{"formula": "Ir2SrP2", "sg": "P3221, no. 154", "case": "(0001)-oriented surface, outermost layer a half-occupied layer of Ir, subsurface P, from the bulk band edges", "xc": "DFT-HSE06", "ionisation energy [eV]": 4.07}
{"formula": "Cs3PuO4(OH)2·3H2O", "sg": "C2/c", "case": "(111) surface, ending in H (out of OH) over O (out of OH), H (out of OH), CsH, H, O (out of OH) and H, from the bulk band edges", "xc": "DFT-HSE06", "ionisation energy [eV]": 5.77}
{"formula": "α-Hf2O(PO4)2", "sg": "C2/m", "case": "(001) surface, ending in HfO3 over OP, from the bulk band edges", "xc": "DFT-r2SCAN", "ionisation energy [eV]": 6.70}
{"formula": "CdGeN2", "sg": "I-42d", "case": "(001) surface, ending in half a plane of N over CdGe, from the bulk band edges", "xc": "DFT-r2SCAN", "ionisation energy [eV]": 6.93}
{"formula": "rhombohedral Sb2Te3", "case": "(01-18)-oriented surface, outermost layer Te, subsurface Sb, from the bulk band edges", "xc": "r2SCAN+rVV10", "ionisation energy [eV]": 4.58}
{"formula": "SrBa2Sb2", "sg": "P21/c, no. 14", "case": "(100)-oriented surface, outermost layer Ba, subsurface Sb, from the bulk band edges", "xc": "r2SCAN+rVV10", "ionisation energy [eV]": 3.54}
{"formula": "HfIn2CaO6", "sg": "R3, no. 146", "case": "(01-12)-oriented surface, outermost layer 2 O, subsurface CaHf, from the bulk band edges", "xc": "DFT-r2SCAN", "ionisation energy [eV]": 5.71}
{"formula": "Nb13LiO33", "sg": "C2/m, no. 12", "case": "(001)-oriented surface, outermost layer a half-occupied layer of LiO2, subsurface Nb, from the bulk band edges", "xc": "DFT-HSE06", "ionisation energy [eV]": 5.64}
{"formula": "AlAgTeS", "sg": "I212121, no. 24", "case": "(101)-oriented surface, outermost layer Te, subsurface Al, from the bulk band edges", "xc": "r2SCAN+rVV10", "ionisation energy [eV]": 5.64}
{"formula": "brownmillerite Sr2In2O5", "sg": "Ima2", "case": "(010) surface, ending in half a plane of O over O, from the bulk band edges", "xc": "DFT-r2SCAN", "ionisation energy [eV]": 5.66}
{"formula": "CrRb3F7", "sg": "P4/mbm, no. 127", "case": "(100)-oriented surface, outermost layer Rb, subsurface F, from the bulk band edges", "xc": "DFT-HSE06", "ionisation energy [eV]": 7.45}
{"formula": "MgCdTeSe", "sg": "R3m", "case": "(10-14) surface, ending in Cd over Te, from the bulk band edges", "xc": "DFT-HSE06", "ionisation energy [eV]": 5.26}
{"formula": "Ti3O5", "sg": "P2/c, no. 13", "case": "(100)-oriented surface, outermost layer O, subsurface O and Ti, from the bulk band edges", "xc": "r2SCAN+U", "ionisation energy [eV]": 5.05}
{"formula": "SrZn2P2", "sg": "P-3m1", "case": "(10-11) surface, ending in Zn over P, from the bulk band edges", "xc": "DFT-r2SCAN", "ionisation energy [eV]": 3.70, "measured": "SrZn2P2 (P-3m1): ionisation energy = 5 eV (powder, photoelectron yield spectroscopy)"}
{"formula": "BiGaPt2Ti2", "sg": "I-42d, no. 122", "case": "(112)-oriented surface, outermost layer a half-occupied layer of Ti, subsurface Ti and Pt, from the bulk band edges", "xc": "DFT-HSE06", "ionisation energy [eV]": 3.80}
{"formula": "Na2UO5B", "sg": "Cmcm, no. 63", "case": "(100)-oriented surface, outermost layer NaO, subsurface UO3B, from the bulk band edges", "xc": "r2SCAN+U", "ionisation energy [eV]": 4.43}